Computed values

SCAN predicts that niobium carbide (NbC) (No. 187) has a cell volume per atom of 11.7 Å³/atom. Experimentally, NbC (Fm-3m) has a volume of 11.16 Å³/atom (diffraction).

PET-OMat-S (machine-learned potential) gives CaPdCu2 (R3m) a modulus of rigidity (Hill average) of 25.64 GPa, an isotropic Young's modulus in the Voigt–Reuss–Hill (VRH) scheme of 66.09 GPa, a second-order elastic constant C11 of 123.0 GPa, a second-order elastic constant C12 of 42.91 GPa, a second-order elastic constant C13 of 19.83 GPa and a second-order elastic constant C33 of 77.70 GPa.

PET-MAD-S 1.6 (machine-learned potential) predicts that nickel palladium silver oxide (NiPdAg2O4) (No. 10) (+2% biaxial strain in the (001) plane) has a cell volume per atom of 12.8 Å³/atom.

DD-r2SCANH gives cesium gallium bromide (CsGaBr3) (No. 12) a theoretical smallest valence-to-conduction band gap at the same k-point of 5.674 eV.

DFT (PBEsol) gives cesium iridium selenide (CsIrSe2) (No. 164) a me* of 0.39 m_0.

HISS gives ZrTi3Au4 (P4mm) a density of states within about 0.2 eV of the Fermi energy of 0.399 states/eV per atom.

r2SCAN+D3(BJ) predicts that Al2 Br1 Cl2 I3 (No. 1) has an average distance from I to its 2 nearest neighbors of 2.716 Å.

PET-MAD-S 1.6 (machine-learned potential) gives calcium indium bismuth antimonide (CaIn4BiSb) (No. 8) (remark: doubtful: it relaxed to a cell whose proportions differ from the given one's by over 8%) a cell volume per atom of 28.2 Å³/atom.

PET-MAD-S 1.6 (machine-learned potential) gives the Ir-Cu compound IrCu8 (No. 139) (+0.75% uniaxial strain along [110]) a cell volume per atom of 11.9 Å³/atom.

GAM predicts that Be7 Cd1 S5 Se3 (No. 156) has a cell volume per atom of 17.4 Å³/atom.

hybrid DFT (HSE06) predicts that hafnium titanium aluminum boride (HfTi2AlB) (No. 123) (on the lattice of HfTi2InB) has a density of states within about 0.2 eV of the Fermi energy of 0.438 states/eV per atom.

WC gives the Sc-Zr-Zn compound Sc2ZrZn6 (No. 191) a density of states within about 0.2 eV of the Fermi energy of 0.768 states/eV per atom.

r2SCANh gives Hg1 Mg1 S3 Te2 Zn3 (No. 8) a theoretical band-gap energy of 1.47 eV.

DFT (r2SCAN) predicts that the Ta-Nb-Al compound TaNbAl6 (No. 123) (on the lattice of TaNbW6) has a lowest q = 0 optical phonon frequency ν_opt (minus sign if imaginary) of -151.4 cm-1.

hybrid DFT (HSE06) gives Hg2 Mg2 Se3 Te1 (No. 156) (+1% biaxial strain in the (0001) plane) a theoretical smallest valence-to-conduction band gap at the same k-point of 0.824 eV, an energy relative to the unstrained structure of 1.477 meV per atom and a mean biaxial stress (tension positive) of 0.792 GPa.

HSE06+D3(BJ) gives S3 Se1 Ti1 V1 (No. 156) a magnetization M of 0.17 μB per atom.

DD-r2SCANH predicts that potassium silver titanium selenide (KAg3TiSe4) (No. 215) has a theoretical smallest valence-to-conduction band gap at the same k-point of 3.266 eV.

hybrid DFT (HSE06) gives LaBiO2Te (I4mm) an enthalpy of formation of -2.04 eV per atom.

PET-MAD-S 1.6 (machine-learned potential) gives silver aluminum sulfide (AgAlS2) (No. 33) a cell volume per atom of 21.4 Å³/atom. In experiments on AgAlS2 (P3m1), the volume is 18.14 Å³/atom (diffraction).

DFT (PBEsol) gives Ca3Cd2P4 (C2/m) an enthalpy of formation of -0.80 eV per atom.

hybrid DFT (HSE06) predicts that Cd4 O8 Si1 Sn1 (No. 10) has an average distance from Sn to its 6 nearest neighbors of 2.061 Å and an average distance from Si to its 6 nearest neighbors of 1.875 Å.

DFT (r2SCAN) predicts that zinc aluminate spinel (No. 227) (-3% biaxial strain in the (110) plane) has a cell volume per atom of 9.1 Å³/atom. When unstrained ZnAl2O4 (Fd-3m) is measured, the volume is 9.44 Å³/atom (diffraction).

DFT (PBEsol) predicts that Al3 As1 In1 N3 (No. 160) (remark: doubtful: the k-mesh, or the interpolation on it, may be too coarse; without LO-TO splitting) has a top zone-centre optical mode of 730 cm-1.

SevenNet-0 (machine-learned potential) predicts that Nb4CuAl (I422) has a lowest q = 0 optical phonon frequency ν_opt (minus sign if imaginary) of 66.32 cm-1.